Computed values

tetragonal intermetallic Zr2InAl [P4/mmm] was studied in r²SCAN+SOC, where its cell volume per atom equals 21 A^3/atom. trigonal tantalum molybdenum nitride Ta3MoN2 [P3m1] was studied in optPBE-vdW, where its cell volume per atom equals 13 A^3/atom. In experiments on unstrained MnAlF5 (Cmcm), the volume is 12.03 Å³/atom (diffraction). MnAlF5 [Immm] (+1.6% biaxial strain in the (100) plane) was studied in r²SCAN+rVV10, where its cell volume per atom equals 12 A^3/atom. Within SG4, Ga6AlAsSb6 [Imm2] is found to have a cell volume per atom of 28 A^3/atom.